Simulation summary

Pd₂TeSeS₂ in Pc, no. 7, ε_[001] = +3.6%, uniaxial
functional: DFT-PBEsol
remark: doubtful: it relaxed to a cell whose proportions differ from the given one's by over 8%
calculated smallest direct gap: 0.601 eV

rock-salt BaSe in Fm-3m, at 0.5 GPa
functional: PBE+D3(BJ)
me*: 0.39 m₀

LaH2F in P6/mmm, +1% uniaxial strain along [11-20]
functional: DFT-PBE
cell volume per atom: 17.8 A^3/atom

HgZnPI in Pmm2, no. 25
functional: DFT-PBEsol
unit cell dimension a: 4.111 Å
lattice parameter b: 4.428 Å
c-axis lattice parameter: 6.167 Å
theoretical density: 6.270 g/cm^3
average nearest-neighbour interatomic distance: 2.464 Å
minimum distance from Zn to its nearest neighbors: 2.320 Å

Al3AsSb2 in P3m1, -1.5% biaxial strain in the (11-20) plane
functional: PBE0
calculated E_gap: 1.62 eV

YNi₂Si₂ in I4/mmm, no. 139, +0.75% equibiaxial strain in (001)
functional: MACE-MPA-0 (machine-learned potential)
cell volume per atom: 15.3 A^3/atom
experiment: unstrained YNi2Si2 (I4/mmm): volume 14.97 Å³/atom (diffraction)

SnGe3 in P3m1
functional: PET-OMat-S (machine-learned potential)
cell volume per atom: 27.0 A^3/atom

Ta₃Mn₂B in P4₁32, no. 213
functional: DFT-PBE
largest local magnetic moment (spin contribution): 2.680 μ_B

GeSi₃ in P3m1, no. 156, +2% equibiaxial strain in (101̄0)
functional: DFT-PBE
lowest zone-center optical phonon frequency (negative if imaginary): 91.27 cm⁻¹

Li₃Ag in Fm3̄m, no. 225, +2.4% equibiaxial strain in (001)
functional: MACE-MPA-0 (machine-learned potential)
strain-induced change in total energy: 0.530 meV per atom
⟨σ∥⟩ (tension positive): 0.271 GPa

Be₃MnAu₃Li in R3, no. 146
functional: DFT-PBE
density of electronic states g(E) within roughly 0.4 eV on either side of the Fermi level: 0.268 states/eV per atom
largest local magnetic moment (spin contribution): 3.515 μ_B

RuCo₂Si₆ in Immm, no. 71
functional: DFT-PBE
density of electronic states g(E) within roughly 0.2 eV on either side of the Fermi level: 0.462 states/eV per atom

ZnZr₂ in I4/mmm, no. 139
functional: RPBE
density of electronic states g(E) within roughly 0.2 eV on either side of the Fermi level: 1.093 states/eV per atom
⟨vF⟩: 3.148 10⁵ m/s

W3MoSe8 in P-6m2, +2% uniaxial strain along [11-20]
functional: rev-vdW-DF2
c-axis lattice parameter: 26.05 Å
theoretical density: 8.498 g/cm^3
average nearest-neighbour interatomic distance: 2.539 Å
minimum distance from W to its nearest neighbors: 2.541 Å
maximum first-shell W–neighbour separation r_max: 2.556 Å
strain averaged over the two transverse directions: -0.391 %

Ti₄Fe₂O in C2/m, no. 12, +1.5% equibiaxial strain in (001)
functional: DFT-PBE
remark: doubtful
unit cell dimension a: 4.519 Å
lattice parameter b: 9.536 Å
c-axis lattice parameter: 4.393 Å
theoretical density: 5.610 g/cm^3
average nearest-neighbour interatomic distance: 2.016 Å
minimum distance from Fe to its nearest neighbors: 1.928 Å

WMoS₃Se in Cm, no. 8
functional: GFN1-xTB (tight binding)
remark: doubtful: it relaxed to a cell whose proportions differ from the given one's by over 8%
cell volume per atom: 17.6 A^3/atom

CaFe2SiO6 in Cc
functional: DFT (r2SCAN)
net spin moment: 0.00 μB/atom

SrCaRu₂O₆ in I4̄2m, no. 121, at 8 GPa
functional: DFT-PBEsol
relative change in volume ΔV/V0: -3.906 %

ZnSnO₂ in P4mm, no. 99
functional: HSE06@PBE
calculated smallest direct gap: 2.574 eV

WMoSe₄ in P3̄m1, no. 164, (0001) biaxial strain, ε∥ = +4.5%, ε⊥ = 0
functional: PBE0@PBE
calculated smallest direct gap: 2.175 eV
experiment: unstrained WMoSe4 (alloy, P63/mmc): smallest direct gap 1.56 eV (optical absorption at room temperature)

ScB₃N₄ in Imm2, no. 44, at 3 GPa
functional: rVV10
cell volume per atom: 9.4 A^3/atom

wurtzite gallium monoarsenide in P6₃mc, no. 186, +3.6% strain along [112̄0], no Poisson relaxation
functional: PET-OMAD-S (machine-learned potential)
remark: without LO-TO splitting
highest Γ-point phonon frequency: 244 cm⁻¹
experiment: GaAs (P63mc): highest zone-centre phonon 267 cm⁻¹ (nanostructure, Raman scattering at room temperature)

TiIrCoAl in P4mm, no. 99
functional: DFT-PBEsol
lowest zone-center optical phonon frequency (negative if imaginary): 153.4 cm⁻¹

GeTi₃O₈ in C2/m, no. 12
functional: DFT (r2SCAN)
cell volume per atom: 10.1 A^3/atom